Computed values

With rVV10, we obtain for N4 Nb1 Ta1 Ti2 (space group #25) a DOS within ~0.2 eV of E_F of 0.424 states/eV per atom.
With GGA-PBE, we obtain for RhPb2 (space group I4/mcm) a DOS within ~0.2 eV of E_F of 0.571 states/eV per atom.
With GGA-PBEsol, we obtain for Li2 Na1 O2 Rb1 (space group #31) (-1.2% uniaxial strain parallel to [001]) a unit-cell parameter a of 3.440 Å, a unit-cell edge length b of 6.112 Å, a lattice parameter c of 8.868 Å, a ρ_calc of 2.749 g cm⁻³, a mean distance to the closest neighbouring atom of 2.103 Å and a shortest center-to-vertex distance in the Na coordination polyhedron of 2.264 Å.
Calculations on Ni1 Ti2 (space group #227) (under 4.5 GPa) with GGA-PBE yield a calculated bandgap of 0.0 eV.
Calculations on NaSb (space group P4/mmm) (+1% biaxial strain in the (001) plane) with PET-OMat-S (machine-learned potential) yield a lowest zone-center optical phonon frequency (negative if imaginary) of 105.1 cm⁻¹.
Calculations on C2 Ge4 Si5 Ta1 (space group #6) with GGA-PBEsol yield a volume of 16 Å³/atom.
Calculations on a sheet of BiSbTe3 with GGA-PBE yield an electron affinity of 4.5 eV.
Calculations on Ba1 O3 Si1 (space group #38) (under biaxial strain of +2% in the (001) plane, other dimensions fixed) with PBE0@PBE yield a calculated minimum vertical band gap of 5.715 eV.
With LDA, we obtain for Mo1 Ti1 (space group #65) (+2% uniaxial strain parallel to [001]) a lowest zone-center optical phonon frequency (negative if imaginary) of 181.0 cm⁻¹.
Calculations on B3 Co1 Na3 O7 (space group #2) with PBE+U yield a heat of formation of -2.4 eV atom⁻¹.
With WC, we obtain for As2 La1 Li1 V1 (space group #47) (spins antiparallel between neighbouring (010) planes) (remark: doubtful: it includes the strain energy of another functional's geometry) an energy relative to the ferromagnetically initialized configuration of -182.7 meV per V atom.
With GGA-PBEsol, we obtain for orthorhombic perovskite BaTiO3 (biaxially strained by -2.4% in the (001) plane) a volume of 12 Å³/atom. When unstrained BaTiO3 (Amm2) is measured, the volume is 12.85 Å³/atom (diffraction).